Calculated properties

When CaMg2Zn9 in C2/m is calculated with r²SCAN+D4, the calculated band gap is 0.00 eV.
We ran HSE06 on the (110) facet of Pd5Ni in P4/mmm (film thickness 7.7 Å) and found that its calculated band gap is 0.00 eV.
We ran HSE06 on the (101) facet of Sc5RhGa4 in P4/mmm (film thickness 12.9 Å) and found that its calculated band gap is 0.00 eV.
When the (010) facet of FeRhS4 in P21/c (film thickness 5.5 Å) is calculated with PBEsol, the calculated band gap is 0.00 eV.
We ran r²SCAN+SOC on Ca6AuSb2 in P-62m and found that its calculated band gap is 0.00 eV.
We ran HSE06+D3(BJ) on a 2D slab of ZrSeTe in P63mc (1L) and found that its calculated band gap is 0.37 eV.
Experimentally, bulk Sr2TiO3F2 (P4/nmm) has a band gap of 3.36 eV (powder, 295 K, diffuse reflectance). We ran HSE06 on the (100) facet of Sr2TiO3F2 in P4/nmm (film thickness 7.5 Å) and found that its calculated band gap is 5.03 eV.
When the (10-11) facet of Cu7In6 in R-3m (film thickness 13.3 Å) is calculated with HSEsol, the calculated band gap is 0.00 eV.
We ran HSE06 on a slab model of the (110) surface of Sr4ZnIn (~8 Å thick) and found that its calculated band gap is 0.00 eV.
When the (010) facet of AgInSTe in Cc (film thickness 8.6 Å) is calculated with LDA, the calculated band gap is 1.22 eV.
We ran HSE06 on Ba3In2Bi4 in C2/m and found that its calculated band gap is 0.00 eV.
We ran WC on MnCr2WO8 in Cmmm (remark: not the ground state) and found that its calculated band gap is 0.00 eV.
When LaNdNi4Ge2Sb2 in Imma is calculated with vdW-DF2, the calculated band gap is 0.00 eV.
When the (11-20) facet of CrMoCN in P3m1 (film thickness 7.0 Å) is calculated with r²SCAN+rVV10, the calculated band gap is 0.00 eV.
When LaBiO2IBr in Imm2 is calculated with vdW-DF-C09, the calculated band gap is 1.76 eV.
We ran HSE06 on the (11-20) facet of CoPt2Ni2Si4 in P3m1 (film thickness 7.8 Å) and found that its calculated band gap is 0.00 eV.
When the (010) surface of Ta3Nb2C5 in Immm (8.9 Å film) is calculated with BEEF-vdW, the calculated band gap is 0.00 eV.
We ran HSEsol on a slab model of the (110) surface of PtNiAl2 (approximately 8 Å thick, with Fe on the outermost Al sites) and found that its calculated band gap is 0.00 eV.
When the (100) surface of NbW2Mo4 in I4mm (4.7 Å film) is calculated with HSE06, the calculated band gap is 0.00 eV.
We ran HSE06 on the (110) surface of SrV3O8 in C2/m (14.0 Å film) and found that its calculated band gap is 2.42 eV.
When the (110) facet of VW2Ge3Si3 in I4mm (film thickness 9.1 Å) is calculated with vdW-DF-cx, the calculated band gap is 0.00 eV.
We ran HSE06 on the (010) surface of InAlSe2 in Cc (8.7 Å film) and found that its calculated band gap is 2.63 eV.
When RuNi2Cu in R3m is calculated with r²SCAN+rVV10, the calculated band gap is 0.00 eV.
In the lab, Cd0.2Zn0.8S (alloy, F-43m) shows a band gap of 3.25 eV (film, 190 nm, optical absorption). When the (100) facet of ordered Cd0.2Zn0.8S in Imm2 (film thickness 7.7 Å) is calculated with PBEsol, the calculated band gap is 2.25 eV.
We ran r2SCAN on Cs2N3Cl in P4/mbm and found that its calculated band gap is 4.44 eV.
We ran HSE06 on the (110) facet of KCuH2 in C2/m (film thickness 12.5 Å) and found that its calculated band gap is 2.62 eV.
We ran EV93 on W2SnS4Se2 in P1 and found that its calculated band gap is 0.39 eV.
When the (110) surface of Ni2CuSb in Fm-3m (4.2 Å film) is calculated with HSE06, the calculated band gap is 0.00 eV.
When the (010) facet of Ru3Co2Ni2 in Cm (film thickness 3.9 Å) is calculated with HSE06, the calculated band gap is 0.00 eV.
We ran HSE06 on the (11-20) surface of MgCd2HgTe4 in R3m (11.5 Å film) and found that its calculated band gap is 1.87 eV.
We ran r2SCAN on the (11-20) facet of Zr2GaC MAX phase (film thickness 8.2 Å) and found that its calculated band gap is 0.00 eV.
We ran HSE06 on SnHg3S4 in P-43m and found that its calculated band gap is 1.02 eV.